Calculated properties

Calculations on rhombohedral LaGaO₃ with r2SCAN yield a V/N of 12 A^3/atom. In the lab, it shows a volume of 11.91 Å³/atom (diffraction).
With PBE, we obtain for V3OsB4 in Pmm2 a V/N of 9 A^3/atom.
Calculations on Sr1 Zn5 in #191 with r2SCAN yield a V/N of 18 A^3/atom. Measurements on Sr1 Zn5 (Pnma) find a volume of 19.59 Å³/atom (diffraction).
Calculations on In1 S4 Sn1 Tl1 in #10 with r2SCAN+rVV10 yield a V/N of 26 A^3/atom.